{"compound": "B1 HfN", "method": "DFT-PBE", "density of states N(E) averaged over approximately EF ± 0.2 eV [states/eV per atom]": 0.299, "avg. Fermi velocity vF [10⁵ m/s]": 11.05, "Hill shear modulus [GPa]": 155.6, "VRH-averaged elastic modulus E [GPa]": 390.8, "C11 [GPa]": 576.3, "C12 [GPa]": 111.0, "expt.": "shear modulus 141 GPa (isotropic average), Young's modulus 530 GPa (fcc), C11 679 GPa (295 K, neutron scattering), C12 119 GPa (rock salt)"}
{"compound": "tetragonal Hf₂ZrSnS₈", "space_group": "P4̄2m, No. 111", "system": "at 5 GPa", "method": "DFT-PBE", "remark": "doubtful", "harmonic mean of the directional hole effective masses [m₀]": 0.719}
{"compound": "monoclinic MgZnGe₂O₆", "space_group": "Cm, No. 8", "method": "DFT-PBEsol", "crystallographic density Dx [g cm⁻³]": 5.001, "average nearest-neighbour interatomic distance [Å]": 1.808, "unit-cell edge length a [Å]": 12.74, "b lattice parameter [Å]": 3.038, "unit-cell parameter c [Å]": 5.800, "cell angle beta (conventional cell) [°]": 101.8}
{"compound": "HfTi3O8", "space_group": "Pmmm", "system": "+0.8% uniaxial strain along [010]", "method": "DFT-r2SCAN", "cell volume per atom [Å³ per atom]": 11}
{"compound": "tetragonal Cd₂SeTe", "space_group": "P4̄m2, No. 115", "system": "+3% biaxial strain in the (001) plane", "method": "WC", "remark": "without LO-TO splitting", "highest optical phonon frequency at Γ [cm^-1]": 167}
{"compound": "rhombohedral MgHgSeTe", "space_group": "R3m, No. 160", "system": "-3% uniaxial strain along [1-100]", "method": "DFT-PBEsol", "lowest zone-center optical phonon frequency (negative if imaginary) [cm^-1]": 27.59}
{"compound": "monoclinic NiCuAl₂", "space_group": "P2/m, No. 10", "method": "PET-OMat-S (machine-learned potential)", "lowest zone-center optical phonon frequency (negative if imaginary) [cm^-1]": 119.9}
{"compound": "hexagonal SiC", "space_group": "P6̄m2, No. 187", "method": "DFT-PBEsol", "density of states N(E) averaged over approximately EF ± 0.2 eV [states/eV per atom]": 0.283, "avg. Fermi velocity vF [10⁵ m/s]": 10.85, "energy relative to the R3m phase [meV/atom]": 1235}
{"compound": "zinc-blende SiGe", "method": "DFT-PBE", "Hill shear modulus [GPa]": 54.78, "VRH-averaged elastic modulus E [GPa]": 131.8, "C11 [GPa]": 129.0, "C12 [GPa]": 46.48, "C44 [GPa]": 66.21}
{"compound": "Td-WTe₂", "system": "+1% uniaxial strain along [010]", "method": "vdW-DF-C09", "density of states N(E) averaged over approximately EF ± 0.4 eV [states/eV per atom]": 0.287}
{"compound": "trigonal Rh₃Si₂", "space_group": "P3̄m1, No. 164", "system": "+1% biaxial strain in the (0001) plane", "method": "DFT-r2SCAN", "remark": "without LO-TO splitting", "highest optical phonon frequency at Γ [cm^-1]": 349}
{"compound": "cubic Sr₂MgIrO₆", "space_group": "Fm3̄m, No. 225", "method": "DFT-PBEsol", "remark": "not the ground state", "density of states N(E) averaged over approximately EF ± 0.2 eV [states/eV per atom]": 0.577, "spin polarization around the Fermi energy [%]": 0.88, "max. atomic spin moment ms [Bohr magnetons]": 0.726}
{"compound": "TaWSe4", "space_group": "P-6m2", "system": "+2% uniaxial strain along [11-20]", "method": "LAK", "density of states N(E) averaged over approximately EF ± 0.2 eV [states/eV per atom]": 0.395}
{"compound": "tetragonal SrCaNb₂O₆", "space_group": "P4/mmm, No. 123", "method": "DFT-r2SCAN", "crystallographic density Dx [g cm⁻³]": 5.247, "average nearest-neighbour interatomic distance [Å]": 2.168, "unit-cell edge length a [Å]": 4.020, "unit-cell parameter c [Å]": 8.018, "average Nb-site bond length (6 nearest neighbors) [Å]": 2.008}
{"compound": "hexagonal ZrTaNb₂N₄", "space_group": "P6̄m2, No. 187", "system": "-3% uniaxial strain along [0001]", "method": "DFT-PBEsol", "cell volume per atom [Å³ per atom]": 11}
{"compound": "cubic SnTe", "system": "at 1 GPa", "method": "DFT-PBE", "calculated bandgap energy [eV]": 0.0, "expt.": "SnTe (rock salt, Fm-3m) at ambient pressure: band gap 0.18 eV"}
{"compound": "NbWS3Se", "space_group": "P3m1", "method": "PBE+D3(BJ)", "cell volume per atom [Å³ per atom]": 19}
{"compound": "C14 TiFe₂", "method": "WC", "net magnetic moment μ [μB per atom]": 0.4}
{"compound": "1T-TiSe₂", "space_group": "P3̄m1, No. 164", "method": "rev-vdW-DF2", "density of states N(E) averaged over approximately EF ± 0.2 eV [states/eV per atom]": 0.309, "avg. Fermi velocity vF [10⁵ m/s]": 3.856}
{"compound": "orthorhombic Fe₃AuNi₈", "space_group": "Pmmm, No. 47", "method": "DFT-PBEsol", "cell volume per atom [Å³ per atom]": 11}
{"compound": "γ-TiH", "space_group": "P42/mmc", "system": "+2.4% biaxial strain in the (001) plane", "method": "MACE-MPA-0 (machine-learned potential)", "cell volume per atom [Å³ per atom]": 10}
{"compound": "orthorhombic Cd₄Se₂STe", "space_group": "Pmm2, No. 25", "system": "+3% uniaxial strain along [100], other dimensions held", "method": "DFT-r2SCAN", "electron band mass [m₀]": 0.10}
{"compound": "hexagonal LuAlO₃", "space_group": "P6₃/mmc, No. 194", "method": "DFT-r2SCAN", "harmonic mean of the directional hole effective masses [m₀]": 1.203}
{"compound": "C14 ScFe₂", "space_group": "P6₃/mmc, No. 194", "system": "-3% biaxial strain in the (10-10) plane, other dimensions held", "method": "DFT (LDA)", "net magnetic moment μ [μB per atom]": 0.8, "expt.": "unstrained ScFe2 (P63/mmc): net moment 0.967 μB/atom (at 4.2 K, by magnetometry)"}
{"compound": "rhombohedral ScInGa₂O₆", "space_group": "R3, No. 146", "system": "-1% uniaxial strain along [1-100]", "method": "DFT-PBEsol", "strain energy per atom [meV/atom]": 0.808, "stress along the uniaxial loading direction (positive for tension) [GPa]": -2.232}
{"compound": "tetragonal LuNi₂B₂C", "space_group": "I4/mmm, No. 139", "system": "at 6 GPa", "method": "MACE-MPA-0 (machine-learned potential)", "cell volume per atom [Å³ per atom]": 10}
{"compound": "rhombohedral HgSiO₃", "space_group": "R32, No. 155", "method": "PBE+D3", "cell volume per atom [Å³ per atom]": 11}
{"compound": "cubic Mg₂Ge", "method": "DFT-HSE06", "calculated Eg^dir [eV]": 1.832, "expt.": "smallest direct gap 1.64 eV"}
{"compound": "monoclinic Sc₂InAlN₄", "space_group": "P2/m, No. 10", "system": "-1% biaxial strain in the (001) plane", "method": "revTPSS", "calculated bandgap energy [eV]": 1.3}
{"compound": "monoclinic ScInO₂Se", "space_group": "P2/m, No. 10", "system": "at 10 GPa", "method": "DFT-PBE", "calculated bandgap energy [eV]": 0.0}
{"compound": "trigonal SnSi₄C", "space_group": "P3m1, No. 156", "system": "+0.8% biaxial strain in the (0001) plane", "method": "DFT-r2SCAN", "strain energy per atom [meV/atom]": 1.053, "mean in-plane normal stress in the tension-positive convention [GPa]": 1.273}
{"compound": "trigonal Al₃PAs₂", "space_group": "P3m1, No. 156", "method": "PET-MAD-S 1.6 (machine-learned potential)", "cell volume per atom [Å³ per atom]": 22}